Simulation summary

Experimentally, RuS2 (Pa-3) at ambient pressure has a smallest direct gap of 1.85 eV. We ran GW (G₀W₀@PBEsol) on pyrite-type ruthenium disulfide (at a pressure of 9 GPa) and found that its theoretical smallest direct gap is 0.918 eV.
When a 2D slab of lead(II) oxide (PbO) is calculated with PBE0@PBE, the theoretical smallest direct gap is 4.680 eV.
When SrCaH4 (Pmn21) is calculated with DFT (PBEsol), the theoretical smallest direct gap is 3.541 eV.
We ran HSEsol on HfGeO4 (P-4m2) and found that its theoretical smallest direct gap is 2.391 eV.
When ZrSiC2 (R3m) is calculated with DFT (PBE), the theoretical smallest direct gap is 1.016 eV.
As measured, unstrained Ga2O3 (β, C2/m) has a smallest direct gap of 4.9 eV (ARPES). We ran HSE06@PBE on β-gallium oxide (+2% (100) biaxial strain) and found that its theoretical smallest direct gap is 3.910 eV.
When Na2TaNbO6 (Amm2) (+0.8% uniaxial strain along [010]) is calculated with HSE06@PBE, the theoretical smallest direct gap is 4.422 eV.
When rhombohedral perovskite BiAlO3 (2.5 GPa, relaxed from R3c) is calculated with PBE0@PBE, the theoretical smallest direct gap is 5.011 eV.
We ran DFT (r2SCAN) on hafnium titanate (HfTiO4) (P-42_1m) and found that its theoretical smallest direct gap is 2.841 eV.
When SnSi2O6 (C2) is calculated with hybrid DFT (HSE06), the theoretical smallest direct gap is 5.250 eV.
Experiment gives Sb2O3 (Pccn) an optical gap of 3.32 eV (taking the transition as direct, at an unstated temperature, by diffuse reflectance, on a powder). When antimony trioxide (Sb2O3) (Fd-3m) is calculated with revTPSS, the theoretical smallest direct gap is 3.382 eV.
When a sheet of WS2 (+1% biaxial strain in its plane) is calculated with DFT (PBE), the theoretical smallest direct gap is 1.687 eV.
When HfZrO4 (I41/a) (+1.5% shear strain between [110] and [001]) is calculated with DFT-LDA, the theoretical smallest direct gap is 4.238 eV.
When Ga2AlSb3 (gallium aluminum antimonide) (Cm) is calculated with HSE06@PBE, the theoretical smallest direct gap is 0.859 eV.
Measurements on AlGaO3 (alloy, R-3c) find a band gap of 6.45 eV (film, XPS energy-loss onset). When AlGaO3 (aluminum gallium oxide) (R-3) (-3% (0001) biaxial strain) is calculated with HSE06@PBE, the theoretical smallest direct gap is 6.416 eV.
Experiment gives unstrained SiC (cubic, F-43m) a smallest direct gap of 6.0 eV (300 K). We ran hybrid DFT (HSE06) on SiC (P63/mmc) (on the lattice of GeC) and found that its theoretical smallest direct gap is 1.265 eV.
When a 2D slab of molybdenum diselenide (MoSe2) is calculated with SCAN, the theoretical smallest direct gap is 1.572 eV.
We ran DFT-LDA on ScInN2 (C2/m) and found that its theoretical smallest direct gap is 1.349 eV.
Experimentally, unstrained SiO2 (P42/mnm) has an optical gap of 8.75 eV (single crystal, 290 K, optical absorption threshold). We ran HSE06@PBE on α-quartz silica (P3_221) (uniaxial strain ∥ [0001]: +1.5%) and found that its theoretical smallest direct gap is 7.930 eV.
Measurements on unstrained CdS (sphalerite, F-43m) find a band gap of 2.4 eV. We ran GW (G₀W₀@PBE) on hawleyite (cadmium sulfide) (+1.5% (111) biaxial strain) and found that its theoretical smallest direct gap is 1.661 eV.
We ran DFT (PBEsol) on LaZrTaO6 (lanthanum zirconium tantalum oxide) (P312) (lattice fixed to that of LaTiTaO6) and found that its theoretical smallest direct gap is 4.211 eV.
When AlN (P63mc) is measured, the band gap is 6.2 eV (wurtzite, 298 K). When aluminum nitride (AlN) is calculated with DFT (r2SCAN), the theoretical smallest direct gap is 4.879 eV.
When In2Ga2SeTe3 (Fmm2) (under biaxial strain of +3% in the (100) plane, other dimensions fixed) is calculated with r²SCAN+rVV10, the theoretical smallest direct gap is 0.888 eV.
We ran HSE06@PBE on GeSi3O8 (C2/m) (under biaxial strain of -2.4% in the (001) plane, other dimensions fixed) and found that its theoretical smallest direct gap is 6.725 eV.